DFT results

1. CoGa (R-3): r2SCAN volume 12.2 Å³/atom; vs observed: CoGa (Pm-3m): volume 11.92 Å³/atom (diffraction)
2. Zr3AlN (Cmcm, #63): r2SCAN phonon-limited resistivity at 300 K along the best direction in r2SCAN, with any correction for spin-orbit coupling 15.87 μΩ cm
3. CdZnTe2 (I-42d): G0W0 from r2SCAN complexity factor of the holes by G0W0 1.5, hole mass by G0W0, in the lightest direction 0.48 mₑ, hole mass by G0W0, in the heaviest direction 0.49 mₑ, assured complexity factor of the holes by G0W0 1.5, assured density-of-states mass of the holes by G0W0 0.62 mₑ
4. kesterite CZGeS: HSE06 calculated band gap 1.91 eV; vs observed: band gap 1.85 eV (kesterite, direct)
5. MgCd4Ge2Te4Se3 (P3m1, #156): r2SCAN net magnetic moment 0.00 μB/atom
6. ZrSn2Se4 (Pbam, #55), temperature: 300: Boltzmann equation in r2SCAN+rVV10 mean lattice thermal conductivity at 300 K by the Boltzmann equation in r2SCAN 1.16 W/(m K), mean width of the phonons, as a share of their frequency, at 300 K by the Boltzmann equation in r2SCAN 2.94 %, share of the lattice thermal conductivity that is tunnelling between modes at 300 K by the Boltzmann equation in r2SCAN 9.02 %
7. Sn2TeI2 (R-3m, #166): r2SCAN electronic permittivity by r2SCAN 11.43
8. ordered Mg0.25Zn0.75Ag (Im-3m, #229): r2SCAN density 8.45 g/cm³, energy above competing phases 22 meV/atom, states at Fermi level 0.25 per eV per atom